| crystal | symmetry | case | measured | functional | remark | result |
|---|---|---|---|---|---|---|
| CmPt₂ | Fd3̄m | +0.5% uniaxial strain along [111] | - | rVV10 | - | electronic DOS in a window of about ±0.2 eV centered on the Fermi energy 0.483 states/eV per atom; spin polarization near EF -0.61 %; maximum spin magnetic moment on a single atom 6.713 μ_B |
| Ba₄SbI₅ | Immm | on the lattice of Ba4AsI5 | - | hybrid DFT (HSE06) | - | calculated band-gap energy 1.88 eV |
| TiReAs₂ | Pmc2₁ | - | - | DFT (PBEsol) | - | electronic DOS in a window of about ±0.2 eV centered on the Fermi energy 0.551 states/eV per atom |
| ScLuO₃ | R3̄c | - | - | SCAN | - | ΔHf -3.64 eV per atom |
| FePt₂Pd₆ | C2/m | - | - | DFT (PBEsol) | - | shortest Fe–neighbor distance in the first coordination shell 2.684 Å; distance from Fe to its farthest first-shell neighbor 2.726 Å |
| cadmoselite (cadmium selenide) | - | -1.2% uniaxial strain along [1-100] | unstrained CdSe (P63mc): volume 28.05 Å³/atom (diffraction) | DFT (r2SCAN) | - | atomic volume 28.8 Å³/atom |
| Cs₂AgCuTe₂ | P6̄m2 | - | - | SevenNet-0 (machine-learned potential) | - | single-crystal elastic constant C44 6.04 GPa; νH 0.289; isotropic aggregate VP 2.482 km s⁻¹; polycrystalline shear wave velocity 1.352 km s⁻¹; elastic-constant Debye temperature TD 134.4 K |
| Ca₄Mn₃Zn | Pmm2 | - | - | DFT (r2SCAN) | - | magnetic moment per atom 1.47 Bohr magnetons per atom |
| PbZn₂O₃ | Immm | - | - | mBJ | - | calculated band-gap energy 2.62 eV |
| RbLiCdSe₂ | I4̄m2 | - | - | DFT (r2SCAN) | - | bulk modulus K 25 GPa |
| BaLa₂MgS₅ | I4/mcm | +1% uniaxial strain along [110] | - | DFT (PBEsol) | - | hole conductivity effective mass (directional harmonic mean) 0.688 mₑ; E_strain 0.613 meV/atom; applied uniaxial stress (σ > 0 for tension) 0.858 GPa |
| ScHfSn | P4/nmm | - | - | DFT (PBEsol) | - | calculated band-gap energy 0.00 eV |
| Hg₃Zn₄Te₇ | R3m | R3m order with 29% unlike pairs | - | DFT (r2SCAN) | - | atomic volume 31.5 Å³/atom |
| CdHgZn₃Se₅ | Imm2 | +1% biaxial strain in the (001) plane | - | DFT (r2SCAN) | - | atomic volume 25.4 Å³/atom |
| Ti₄O₅ | I4/m | +2% biaxial strain in the (001) plane, other dimensions held | - | DFT (r2SCAN) | - | electronic DOS in a window of about ±0.2 eV centered on the Fermi energy 0.492 states/eV per atom; mean in-plane stress (negative in compression) 9.440 GPa |
| Ba₂SrIn₂As₄ | C2/m | +1.6% biaxial strain in the (001) plane | - | hybrid DFT (HSE06) | - | length of lattice vector a 17.02 Å; b-axis lattice constant 4.422 Å; unit cell dimension c 7.826 Å; crystal density 5.316 g/cm^3; mean NN distance 2.861 Å; shortest In–neighbor distance in the first coordination shell 2.602 Å |
| Sn4CdTe5 | P-6m2 | - | - | DFT (r2SCAN) | - | crystal density 5.217 g/cm^3; mean NN distance 3.075 Å; length of lattice vector a 5.337 Å; unit cell dimension c 31.62 Å; mean Sn-site bond distance (CN = 4) 3.100 Å |
| ZnLa₂C₂ | I4/mmm | - | - | hybrid DFT (HSE06) | - | calculated band-gap energy 0.00 eV |
| carbon diselenide (CSe₂) | P4₂/mnm | - | - | DD-RSH-CAM | - | calculated direct band gap 4.234 eV |
| ThCr₂Ge₂ | I4/mmm | at 7.5 GPa | - | DFT (r2SCAN) | - | electronic DOS in a window of about ±0.2 eV centered on the Fermi energy 0.394 states/eV per atom; maximum spin magnetic moment on a single atom 3.155 μ_B |
| Ti₃W | Immm | - | - | TPSS | - | electronic DOS in a window of about ±0.2 eV centered on the Fermi energy 1.366 states/eV per atom; average band velocity magnitude at EF 2.649 10⁵ m/s |
| TiWB₂ | Amm2 | - | - | DFT (r2SCAN) | - | length of lattice vector a 3.074 Å; b-axis lattice constant 3.174 Å; unit cell dimension c 8.416 Å; crystal density 10.24 g/cm^3; mean NN distance 2.084 Å |
| TiPt2S5Se | Cm | - | - | r2SCAN+D3(BJ) | - | atomic volume 19.4 Å³/atom |
| C14H12CoN2O10 | P-1 | at 2 GPa | - | rVV10 | - | maximum spin magnetic moment on a single atom 2.587 μ_B |
| RuCo₅ | Cmmm | - | - | DFT (PBEsol) | - | crystal density 10.21 g/cm^3; mean NN distance 2.450 Å; length of lattice vector a 3.504 Å; b-axis lattice constant 10.48 Å; unit cell dimension c 3.503 Å; mean Ru-site bond distance (CN = 12) 2.488 Å |
| Ti₃Pd₅ | P4/mmm | -2.4% uniaxial strain along [100] | - | DFT (PBEsol) | - | atomic volume 15.0 Å³/atom |
| CoMn2VO6 | R3 | - | - | DFT (r2SCAN) | doubtful: it includes the strain energy of another functional's geometry | ΔHf -2.02 eV per atom |
| cubic inverse perovskite Ca₃GeO | - | +2% biaxial strain in the (001) plane | - | DFT (r2SCAN) | - | crystal density 3.202 g/cm^3; mean NN distance 2.570 Å; shortest O–neighbor distance in the first coordination shell 2.341 Å; distance from O to its farthest first-shell neighbor 2.405 Å; lattice strain perpendicular to the (001) planes -0.709 % |
| Ca2CuO3 | Immm | at 10 GPa | Ca2CuO3 (Immm) at ambient pressure: band gap 1.7 eV (electron spectroscopy) | PBEsol+DMFT | doubtful: the run may have ended in a false, metastable or unconverged electronic or spin state | calculated band-gap energy 0.00 eV |
| La₂Ir₅PtCd | Cm | at 10 GPa | - | DFT (r2SCAN) | - | distance from La to its farthest first-shell neighbor 3.800 Å; relative volume variation -5.613 % |
| W2Mo2Se3Te5 | P3m1 | -4.5% biaxial strain in the (0001) plane, other dimensions held | - | optB88-vdW | - | calculated band-gap energy 0.43 eV |
| Pd₆AuCu | P4/mmm | - | - | WC | doubtful | electronic DOS in a window of about ±0.2 eV centered on the Fermi energy 1.059 states/eV per atom |